First-principles data

Calculations on CuAu-ordered GaAlN2 (P-4m2) (temperature: 300) with DFT (r2SCAN) yield a lattice thermal conductivity along c at 300 K by the Boltzmann equation in r2SCAN of 115.56 W/(m K).
With DFT (PBEsol), we obtain for TcMoW₂ (311) (#225) a work function of 4.23 eV.
Calculations on Cr₁₁Rb₈Cs₂Te₁₆ (#1) with hybrid DFT (HSE06) yield a calculated least direct gap of 1.58 eV.
In the lab, Mg2Ca (P63/mmc) shows a volume of 28.74 Å³/atom (293 K, diffraction). With DFT (r2SCAN), we obtain for Mg₂Ca (#227) a volume of 28.4 Å³/atom.